With PET-OMAD-S (machine-learned potential), we obtain for Cu4As (I4/m) (-1.2% uniaxial strain along [110]) a mean atomic volume of 12.3 A^3/atom.

With GGA-PBEsol, we obtain for MgCdO2 (I-42d) an elastic constant C33 of 123.6 GPa, an elastic constant C44 of 50.15 GPa, a polycrystalline Poisson's ratio ν (Hill average) of 0.377, a polycrystalline longitudinal sound velocity of 5.465 km s⁻¹, a polycrystalline transverse sound velocity of 2.426 km s⁻¹ and a θ_D from elastic constants of 339.7 K.

Calculations on Ag2InSc3 (P4/mmm) with HSE yield an electronic density of states near the Fermi level (within about 0.2 eV) of 0.497 states/eV per atom.

With r²SCAN, we obtain for Si6Ta2W (C222) a mean atomic volume of 14.0 A^3/atom.

Calculations on CaGe3Rh (I4mm) with GGA-PBEsol yield a bulk resistivity at room temperature of 29.0 micro-ohm cm.

When Ca2S4Sn (orthorhombic) is measured, the band gap is 2.32 eV. Calculations on Ca2S4Sn (Pbam) with GAM yield a calculated E_gap of 1.08 eV.

When I2Sn (C2/m) is measured, a = 14.17, b = 4.535 Å (X-ray diffraction, on the paper's own axes) and the density is 5.285 g/cm³. Calculations on I2Sn (C2/m) with r2SCAN+rVV10 yield a length of lattice vector a of 14.23 Å, a b-axis lattice constant of 4.447 Å, a lattice constant c of 10.92 Å, a volumetric mass density of 5.376 g/cm³, a mean NN distance of 3.095 Å and a conventional unit cell angle β of 92.15 degrees.

Calculations on Br2CsK (Fm-3m) with mTASK yield an electron band mass of 0.68 m₀.